DFT results

At the DFT-PBEsol level, ScZr4Ti3Fe16 (P-43m) shows a K_0 of 175 GPa.

According to DFT-r2SCAN, Co6Pt2C (Fm-3m) has a K_0 of 229 GPa.

At the r2SCAN+rVV10 level, Ag2ZnIn (P4/mmm) shows a K_0 of 89 GPa.

According to DFT-r2SCAN, Cr3Fe3Ga2B (P-62m) has a K_0 of 127 GPa.

According to r2SCAN+rVV10, LaBN2 (P-1) has a K_0 of 132 GPa.

According to DFT-r2SCAN, SiTeI2 (Pna21) has a K_0 of 5 GPa.

According to r2SCAN+rVV10, CdAl2SnAs4 (I-42m) has a K_0 of 67 GPa.

At the r2SCAN+U level, VB2O4 (Cc) shows a K_0 of 169 GPa.

According to r2SCAN+rVV10, IrSbTe (P213) has a K_0 of 139 GPa.

According to DFT-r2SCAN, Pd13Cu19 (Fm-3m) has a K_0 of 172 GPa.

According to DFT-r2SCAN, Tl6IrO12 (R-3) has a K_0 of 136 GPa.

According to DFT-r2SCAN, Be2SiO4 (I-42d) has a K_0 of 205 GPa. As measured, Be2SiO4 (R-3) has a bulk modulus of 201 GPa (high-pressure X-ray diffraction).

According to DFT-r2SCAN, Fe2Pd3Pt3 (R-3m) has a K_0 of 218 GPa.

At the DFT-r2SCAN level, Fe3RuAl8 (P42/mnm) shows a K_0 of 137 GPa.

According to DFT-r2SCAN, Cs2CuNbS4 (Imm2) has a K_0 of 18 GPa.

According to DFT-PBEsol, CaSn3 (Pm-3m) has a K_0 of 51 GPa.